{"formula": "FrLaMnSe3", "sg": "Cmcm, no. 63", "xc": "r²SCAN+rVV10 shifted to the HSE06 gap", "zero-frequency electronic refractive index": 2.22, "clamped-ion dielectric permittivity ε(∞)": 4.95, "real part of the complex refractive index at 589 nm": 2.35, "static electronic birefringence": 0.149, "Δn(589 nm)": 0.205, "reciprocal dispersive power": 12}
{"formula": "Ba3TeS2", "sg": "P-3m1, no. 164", "xc": "r²SCAN+rVV10 shifted to the HSE06 gap", "zero-frequency electronic refractive index": 2.21, "clamped-ion dielectric permittivity ε(∞)": 4.88, "real part of the complex refractive index at 589 nm": 2.36, "static electronic birefringence": 0.010, "Δn(589 nm)": 0.006, "absorption threshold for vertical transitions at α = 1 μm⁻¹ [eV]": 2.65}
{"formula": "K3Cu3Nb2S8", "sg": "C2/c, no. 15", "xc": "r²SCAN+rVV10 shifted to the HSE06 gap", "zero-frequency electronic refractive index": 2.30, "clamped-ion dielectric permittivity ε(∞)": 5.28, "real part of the complex refractive index at 589 nm": 2.46, "static electronic birefringence": 0.231, "Δn(589 nm)": 0.288, "reciprocal dispersive power": 9.1}
{"formula": "half-Heusler ZrNiPb", "xc": "r²SCAN shifted to the HSE06 gap", "zero-frequency electronic refractive index": 4.56, "clamped-ion dielectric permittivity ε(∞)": 20.8, "real part of the complex refractive index at 589 nm": 4.59, "absorption threshold for vertical transitions at α = 1 μm⁻¹ [eV]": 1.24, "calculated excess of the optical onset over the energy gap [eV]": 0.83, "absorption threshold for vertical transitions at α = 10 μm⁻¹ [eV]": 1.46}
{"formula": "Rb3Sc(PO4)2", "sg": "P-3m1, no. 164", "xc": "r²SCAN shifted to the HSE06 gap", "zero-frequency electronic refractive index": 1.64, "clamped-ion dielectric permittivity ε(∞)": 2.69, "real part of the complex refractive index at 589 nm": 1.66, "static electronic birefringence": 0.020, "Δn(589 nm)": 0.021, "reciprocal dispersive power": 61}
{"formula": "rock-salt ScN", "sg": "Fm-3m", "xc": "r²SCAN shifted to the HSE06 gap", "zero-frequency electronic refractive index": 2.95, "clamped-ion dielectric permittivity ε(∞)": 8.72, "real part of the complex refractive index at 589 nm": 3.78, "absorption threshold for vertical transitions at α = 1 μm⁻¹ [eV]": 2.01, "calculated excess of the optical onset over the energy gap [eV]": 1.09, "absorption threshold for vertical transitions at α = 10 μm⁻¹ [eV]": 2.10, "observed": "refractive index = 2.46; ScN (Fm-3m): electronic permittivity = 8.3 (film, spectroscopic ellipsometry)"}
{"formula": "ScNbNi2Sn2", "sg": "Pmn21, no. 31", "xc": "r²SCAN shifted to the HSE06 gap", "zero-frequency electronic refractive index": 4.59, "clamped-ion dielectric permittivity ε(∞)": 21.1, "real part of the complex refractive index at 589 nm": 5.31, "static electronic birefringence": 0.034, "Δn(589 nm)": 1.142, "absorption threshold for vertical transitions at α = 1 μm⁻¹ [eV]": 1.07}
{"formula": "PtC10N2H10Cl4", "sg": "C2/m, no. 12", "xc": "r²SCAN+rVV10 shifted to the HSE06 gap", "zero-frequency electronic refractive index": 1.95, "clamped-ion dielectric permittivity ε(∞)": 3.78, "real part of the complex refractive index at 589 nm": 2.07, "static electronic birefringence": 0.432, "Δn(589 nm)": 0.487, "absorption threshold for vertical transitions at α = 1 μm⁻¹ [eV]": 2.05}